PET-OMat-S (machine-learned potential) gives W2Cu5Pt7Au2 (space group I-42m) an incompressibility of 201 GPa.
GGA-PBEsol predicts that cubic calcium hafnium molybdenum oxide Ca2HfMoO6 (space group Fm-3m, No. 225) has a formation energy from the elements of -2.85 eV/atom.
GGA-PBEsol predicts that AuGeSb (space group F-43m) has a reflectance (589 nm) of 65.71 %, a refractive index at 589 nm of 3.083, a k (589 nm) of 4.393 and a k (193 nm) of 2.257.
r²SCAN gives tetragonal CrCuAl intermetallic (space group I4mm, No. 107) (remark: not the ground state; doubtful) a cell volume per atom of 12.3 Å3/atom.
HSE gives tetragonal calcium nickel oxide Ca2NiO4 (space group I4/mmm, No. 139) (AFM, alternating (001) planes) (remark: doubtful: the run may have ended in a false, metastable or unconverged electronic or spin state) a net spin moment of 0.00 μ_B/atom.
PBEsol+SOC gives Ni8Li (space group I4/mmm) an electronic density of states near the Fermi level (within about 0.2 eV) of 1.569 states/eV per atom, a largest single-site spin moment (m_max) of 0.565 μB and a largest single-atom μ_orb (magnitude) of 0.047 μB.
LDA+U gives rhombohedral silver vanadium trioxide (AgVO3) (space group R-3, No. 148) a cell volume per atom of 11.2 Å3/atom. Experimentally, AgVO3 (C2/c) has a volume of 14.08 Å³/atom (diffraction).
LDA predicts that cubic lutetium gallium nitride Lu6Ga2N (space group Fm-3m, No. 225) has an electronic density of states near the Fermi level (within about 0.2 eV) of 0.792 states/eV per atom.
HSE predicts that orthorhombic LiCuZnHfS4 (space group P222, No. 16) (uniaxial strain ε = -2% along [010]) has a maximum distance from Li to its first-shell neighbors of 2.392 Å and a mean ε_trans of 0.711 %.
HSE gives TlAg2AuS2 (space group C2/c) a theoretical minimum direct band gap of 1.948 eV.
GAM predicts that Ga4N2PAs (space group P3m1) (P3m1 order with 30% unlike pairs) (remark: doubtful: it includes the strain energy of another functional's geometry) has an E_rel (reference: P3m1 ordering, 40% unlike pairs) of -8.205 meV/atom.
r²SCAN gives orthorhombic indium copper chromium sulfide In2CuCrS4 (space group Amm2, No. 38) an electronic density of states near the Fermi level (within about 0.2 eV) of 0.169 states/eV per atom, a spin polarization near E_F of 54.40 % and a largest single-site spin moment (m_max) of 3.709 μB.